First-principles data

Calculations on TiO2(B) in C2/m (-0.8% biaxial strain in the (001) plane) with GGA-PBE yield a lattice parameter a of 12.18 Å, a lattice parameter b of 3.729 Å, a cell parameter along the c axis of 6.667 Å, a mass per unit volume of 3.661 g/cm3, an average nearest-neighbor distance of 1.856 Å and a min. O–1NN distance of 1.774 Å. When TiO2 (C2/m) is measured, a = 12.179, b = 3.741, c = 6.525 Å (powder, diffraction, on the paper's own axes). When unstrained TiO2 (TiO2(B), monoclinic, C2/m) is measured, the density is 3.73 g/cm³. Calculations on CaSnO3 in R-3 (at 9 GPa) with GGA-PBEsol yield a lattice parameter a of 5.436 Å, a cell parameter along the c axis of 14.74 Å, a mass per unit volume of 5.462 g/cm3, an average nearest-neighbor distance of 2.071 Å, a min. O–1NN distance of 2.032 Å and a longest center-to-vertex distance in the O coordination polyhedron of 2.376 Å. Measurements on CaSnO3 (R-3) at ambient pressure find a = 5.487, c = 15.287 Å (diffraction). Measurements on CaSnO3 (perovskite type, Pnma) at ambient pressure find a density of 5.572 g/cm³ (X-ray cell volume). Calculations on CuGaCd in Pmmm (-0.75% biaxial strain in the (001) plane) with GGA-PBEsol (remark: doubtful) yield an out-of-plane strain ε⊥ for the (001) orientation of 0.626 %. Calculations on In7Sn in P-6m2 with PET-MAD-S 1.6 (machine-learned potential) yield a V/N of 26.2 Å³/atom. Calculations on MgCdSe2 in P3m1 with GGA-PBE (remark: doubtful) yield a static k value of 9.0. Calculations on Co3Al in Immm with GGA-PBEsol yield an electronic DOS in a window of about ±0.2 eV centered on the Fermi energy of 1.058 states/eV per atom, an avg. Fermi velocity vF of 2.636 10⁵ m/s, a spin polarisation of the electronic states near the Fermi level of -61.33 % and a largest local spin magnetic moment μ_spin of 1.553 μB. With GGA-PBEsol, we obtain for MnFePtNi in P4mm (-0.8% biaxial strain in the (110) plane) a lattice parameter a of 2.686 Å, a cell parameter along the c axis of 6.929 Å, a mass per unit volume of 12.11 g/cm3, an average nearest-neighbor distance of 2.506 Å, a min. Ni–1NN distance of 2.455 Å and a longest center-to-vertex distance in the Ni coordination polyhedron of 2.686 Å. Calculations on In2BN3 in Cmc21 with PET-OMat-S+D3(BJ) (machine-learned potential) yield an E_f of -0.27 eV per atom. With GGA-PBEsol, we obtain for Cd2SSe in R-3m (remark: doubtful) an electronic DOS in a window of about ±0.2 eV centered on the Fermi energy of 0.129 states/eV per atom. With MACE-MPA-0+D3(BJ) (machine-learned potential), we obtain for HfTiO4 in Pc (-0.5% uniaxial strain along [100]) a V/N of 10.8 Å³/atom. With revPBE, we obtain for CaScBiTe2Se2 in P2/m (on the lattice of CaYScTe2Se2) a calculated band gap Eg of 0.59 eV. Calculations on omega-Ti with GFN1-xTB (tight binding) yield a wavenumber of the lowest-lying optical phonon at the Brillouin zone centre (negative if imaginary) of -35.26 1/cm. Calculations on TiNbGe4 in F222 (-4.5% biaxial strain in the (001) plane) with r²SCAN yield a calculated band gap Eg of 0.00 eV. Calculations on Mn3HgSTe3 in P3m1 with PET-OMat-S (machine-learned potential) yield an E_f of -0.17 eV per atom. Calculations on Ti2NbGe6 in C222 (-3% biaxial strain in the (010) plane, other dimensions held) with TPSS yield an electronic DOS in a window of about ±0.2 eV centered on the Fermi energy of 0.319 states/eV per atom, a total energy per atom referenced to zero strain of 36.25 meV/atom and an avg. in-plane stress (+ = tension) of -12.85 GPa. With r²SCAN, we obtain for MgGeO3 in Cm (+4.5% shear strain between [010] and [100]) a calculated band gap Eg of 0.54 eV. Experiment gives unstrained MgGeO3 (Pbca) an optical gap of 5.68 eV (polycrystal, 295 K, diffuse reflectance). With PET-OMat-S (machine-learned potential), we obtain for BaMoS3 in P63/mmc a V/N of 23.3 Å³/atom. Calculations on Y6FeCo3Ni14 in R3m with GGA-PBE yield an E_f of -0.33 eV per atom. Calculations on Ga2PAs in Pmn21 with revPBE+D3(BJ) yield a harmonic average of the effective mass of holes over crystal directions of 0.186 m₀. With PET-OMAD-S (machine-learned potential), we obtain for MgAl2S2Se2 in I41md (+3.6% biaxial strain in the (001) plane) a total energy per atom referenced to zero strain of 10.47 meV/atom and an avg. in-plane stress (+ = tension) of 2.227 GPa. With r²SCAN, we obtain for LiBiTeO6 in Imma a V/N of 15.4 Å³/atom. Calculations on Hg2CrO3 in C2/c with r²SCAN yield a magnetic moment of 0.00 μ_B/atom. With HSE06, we obtain for HgZnSe2 in P3m1 a calculated minimum direct band gap of 0.365 eV. With r²SCAN, we obtain for TiNbC2 in P4/mmm (+1.5% biaxial strain in the (001) plane) an electronic DOS in a window of about ±0.2 eV centered on the Fermi energy of 0.311 states/eV per atom and an avg. Fermi velocity vF of 6.725 10⁵ m/s. With GGA-PBE, we obtain for InMnO3 in P63/mmc (no spin) an electronic DOS in a window of about ±0.2 eV centered on the Fermi energy of 0.898 states/eV per atom. Calculations on In2MnFeO6 in P-6m2 (+1.5% biaxial strain in the (0001) plane) with PET-OMat-S (machine-learned potential) yield a V/N of 12.4 Å³/atom. Calculations on MgVPCl in P4/mmm with PET-OMat-S (machine-learned potential) yield a V/N of 17.8 Å³/atom. Calculations on Ag4CuNiSn2 in Pmm2 with r²SCAN yield an E_f of 0.10 eV per atom. With PBE+D3(BJ), we obtain for Ti4ZrSe10 in P-3m1 a V/N of 21.2 Å³/atom. With vdW-DF, we obtain for pyrite FeS2 in Pa-3 an incompressibility of 133 GPa. When it is measured, the bulk modulus is 147.9 GPa (pyrite, from single-crystal elastic constants). Calculations on zinc-blende GaAs in F-43m (-1.5% biaxial strain in the (110) plane) with PBE0 yield a calculated minimum direct band gap of 1.573 eV. Measurements on unstrained GaAs (sphalerite, F-43m) find a band gap of 1.42 eV (298 K). Calculations on B4 MgO (+3.6% shear strain between [1-100] and [0001]) with r2SCAN+D4 yield a harmonic average of the effective mass of holes over crystal directions of 1.093 m₀, a total energy per atom referenced to zero strain of 3.115 meV/atom and a shear stress component of 2.373 GPa.